DFT results

Fe2SBr2 (C2/m) by r2SCAN+rVV10 → calculated minimum direct band gap 0.11 eV
NbMnO4 (I4_1md) by a test of r2SCAN+U's magnetic order (no splitting calculated) → average altermagnetic spin splitting (HSE06) 0.000 eV
TcO3 (technetium(VI) oxide) (P6/mmm) by PBEsol+DMFT at 600 K → magnetic-ion character at the poorer band edge in DMFT, set to 0 if gapless or if a wide band determines the gap 0.00 %
ScAg2SbO5 (P2_1/c) by r2SCAN+rVV10 → total magnetic moment per atom 0.00 μ_B/atom
Au2VN (P3m1) by r2SCAN meta-GGA (remark: the magnetic order is undecided) → total magnetic moment per atom 0.04 μ_B/atom
PtNiS2 (P1) by r2SCAN+rVV10 → theoretical density 8.40 g/cm³, decomposition energy (negative if stable) 30 meV per atom, cohesive energy of the solid 4.78 eV atom⁻¹
Nb5Sr5O17 (Pnnm) by r2SCAN meta-GGA → theoretical density 5.26 g/cm³, decomposition energy (negative if stable) -2 meV per atom, cohesive energy of the solid 6.50 eV atom⁻¹, total density of states (TDOS) at E_F 0.14 per eV per atom
K2Ba4Sr2Cr2ZrTiRu4O24 (C2/m) by r2SCAN meta-GGA → E(trial's own order) − E(lowest order found, collinear or not) 5.4 meV per magnetic atom, energy lowering due to spin noncollinearity with the structure frozen 10.1 meV per magnetic atom, angle between the closest noncollinear magnetic moments 161 °, E(lowest collinear) − E(noncollinear) 5.4 meV per magnetic atom, E(lowest coplanar or collinear) − E(noncoplanar) 0.0 meV per magnetic atom, stabilization energy of the lowest collinear or noncollinear state relative to the ferromagnet 235 meV per magnetic atom
Li3O (Fd-3m) by r2SCAN meta-GGA → total magnetic moment per atom 0.00 μ_B/atom
SnPtIrSiSb (P-3m1) by r2SCAN+rVV10 → theoretical density 10.77 g/cm³, decomposition energy (negative if stable) 135 meV per atom, cohesive energy of the solid 5.41 eV atom⁻¹, total density of states (TDOS) at E_F 0.30 per eV per atom
W2Ni3Si (P63/mmc) by r2SCAN meta-GGA → shear modulus μ 160 GPa, Young's modulus 405 GPa
NiTe2 (Fd-3m) by r2SCAN+rVV10 → total magnetic moment per atom 0.00 μ_B/atom
Ni3Cu13 (Amm2) by r2SCAN meta-GGA → volume 11.2 Å^3/atom
vanadium(IV) oxide(M) by r2SCAN+rVV10 → site magnetic moment (max.) 0.86 μB, μ_0M_s 0.40 T, magnitude of the spin polarisation of the Fermi-level density of states 100 %, energy advantage of parallel spin alignment over the best alternative arrangement 60.7 meV per magnetic atom
ZnSr2SiS5 (Pbca) by r2SCAN meta-GGA → calculated minimum direct band gap 3.53 eV
ZnFeVO4 (Imma) by r2SCAN+U → shear modulus μ 71 GPa, Young's modulus 188 GPa
Al2RhFe (P4/nmm), (111) surface by r2SCAN meta-GGA → WF 4.76 eV
thio-LISICON Li4GeS4 by r2SCAN meta-GGA → total magnetic moment per atom 0.00 μ_B/atom
LiH (F-43m) by derived from the relaxation of a second structure type (r2SCAN+rVV10) → magnitude of the change in DFT bandgap relative to the rocksalt (B1) phase 1.09 eV
Sc2B3N5 (C2) by r2SCAN meta-GGA → theoretical density 3.32 g/cm³, decomposition energy (negative if stable) 236 meV per atom, cohesive energy of the solid 6.52 eV atom⁻¹
MoV2ScMgN5 (P6_3mc) by DFT (PBEsol) → volume 9.4 Å^3/atom
BaSbS2F (Pnma) by HSE06+D3 → formation energy -1.93 eV atom⁻¹
cuprostibite (dicopper antimonide) by r2SCAN meta-GGA → volume 16.1 Å^3/atom [experimental value: volume = 16.28 Å³/atom (diffraction)]
AlSi5B23 (P1) by derived from diffusion Monte Carlo on cohesion (with LDA's fixed nodes) and from the RPA on formation and cohesion (on r2SCAN's orbitals) → RPA underestimation of the cohesive energy 0.37 eV atom⁻¹
Ti3Hf (R-3m), (11-20) surface by r2SCAN meta-GGA → WF 4.17 eV
PtMnMgCuSe4 (P3m1) by r2SCAN+rVV10 → volume 19.1 Å^3/atom
Cr6La6O17 (C2) by derived from the RPA on the spins' coupling (on r2SCAN+U's orbitals) → ΔE_RPA = E(FM) − E(lowest antiparallel order) 193 meV per magnetic atom
Fe2KSe3 (Cmcm) by HSE06 hybrid DFT → HSE06 band gap 1.94 eV
YLaSiS5 (P2_1/c) by r2SCAN+rVV10 → volume 22.1 Å^3/atom
Rb2TlBi2F10 (Pmmm), start: HSE06 by G0W0 from HSE06 → minimum direct G0W0 band gap (HSE06 starting point) 5.51 eV, excess of the smallest direct quasiparticle bandgap over the fundamental one in one-shot GW from HSE06 0.31 eV
Co2LiGe (Fm-3m) by r2SCAN meta-GGA → shear modulus μ 105 GPa, Young's modulus 248 GPa
WNaSi2 (C2/m) by r2SCAN meta-GGA → formation energy -0.19 eV atom⁻¹